Calculated properties

- Y2HfO5 in Cmcm, orthorhombic: DFT-HSE06 theoretical E_g^dir 5.94 eV, theoretical E_g^SOC 5.79 eV
- RbHS3 in P2_1, monoclinic: DFT-HSE06 theoretical E_g^dir 2.98 eV
- CuPt-ordered Ga0.5Al0.5As: HSEsol theoretical E_g^dir 1.74 eV, theoretical E_g^SOC 1.62 eV, crystal density 4.57 g/cc, energy relative to the most stable decomposition products 3 meV per atom
- ordered Cd0.8Zn0.2Te in R3m, rhombohedral: DFT-HSE06 theoretical E_g^dir 1.52 eV, theoretical E_g^SOC 1.21 eV [expt.: Cd0.8Zn0.2Te (alloy, F-43m): optical gap = 1.57 eV (300 K, transmission cut-on energy, optical transmission); Cd0.8Zn0.2Te (alloy, F-43m): band gap = 1.57 eV (300 K, optical transmission cut-on)]
- Mg2Sn2AsP3 in C2: HSE06+D3 theoretical E_g^dir 2.11 eV, crystal density 3.84 g/cc, energy relative to the most stable decomposition products 34 meV per atom
- BaTi2O5 in C2: DFT-HSE06 theoretical E_g^dir 4.32 eV, theoretical E_g^SOC 3.80 eV, crystal density 5.11 g/cc, energy relative to the most stable decomposition products 18 meV per atom [expt.: band gap = 3.4 eV (single crystal, optical absorption edge), density = 5.2 g/cm³ (monoclinic, single crystal)]
- Na2CdS2 in P3m1: DFT-HSE06 theoretical E_g^dir 2.01 eV, theoretical E_g^SOC 2.00 eV
- Pm2S3 in R-3c: DFT-HSE06 (remark: 4f levels left out) theoretical E_g^dir 3.52 eV
- Li2TiTeO6 in Pnn2: DFT-HSE06 theoretical E_g^dir 4.33 eV, theoretical E_g^SOC 4.34 eV, crystal density 4.55 g/cc, energy relative to the most stable decomposition products -8 meV per atom [expt.: band gap = 3.67 eV]
- Ca3MgO4 in Cmmm, orthorhombic: DFT-HSE06 theoretical E_g^dir 5.67 eV
- Na2CuP in Cmcm, orthorhombic: DFT-HSE06 theoretical E_g^dir 1.49 eV
- hexagonal Bi2Ge2Te5 in P-3m1, trigonal: DFT-HSE06 theoretical E_g^dir 0.91 eV
- Lu3Au3Sb4 in I-43d: DFT-HSE06 theoretical E_g^dir 1.17 eV, crystal density 11.33 g/cc, energy relative to the most stable decomposition products -58 meV per atom
- In3Se2S2 in Cm: r2SCAN+rVV10 theoretical E_g^dir 0.94 eV
- SrYScTe4 in P2/m, monoclinic: DFT-HSE06 theoretical E_g^dir 1.08 eV
- Na4GaAl2Si3O12Br in Cc, monoclinic: DFT-HSE06 theoretical E_g^dir 5.93 eV
- Ba2BiScO6 in Fm-3m, cubic: r2SCANh theoretical E_g^dir 3.43 eV, crystal density 7.11 g/cc, energy relative to the most stable decomposition products -103 meV per atom
- Y2WO6 in P2/c, monoclinic: DFT-HSE06 theoretical E_g^dir 4.89 eV
- Ti2GeO6 in P4_2/mnm, tetragonal: DFT-HSE06 theoretical E_g^dir 2.97 eV, theoretical E_g^SOC 2.97 eV
- MgGeTeO6 in P-31c, trigonal: DFT-HSE06 theoretical E_g^dir 4.88 eV
- InIrO4 in P21/c: r2SCANh theoretical E_g^dir 1.05 eV, crystal density 8.81 g/cc, energy relative to the most stable decomposition products 36 meV per atom
- Ag2BeSnSe4 in I-42m, tetragonal: DFT-HSE06 theoretical E_g^dir 0.77 eV, crystal density 5.58 g/cc, energy relative to the most stable decomposition products 39 meV per atom
- CaAl2Sb2O7 in R-3, rhombohedral: DFT-HSE06 theoretical E_g^dir 4.78 eV, crystal density 4.11 g/cc, energy relative to the most stable decomposition products 27 meV per atom
- KVO3 in Pbcm: r2SCAN+U theoretical E_g^dir 3.49 eV [expt.: band gap = 3.1 eV (powder, 295 K, diffuse reflectance)]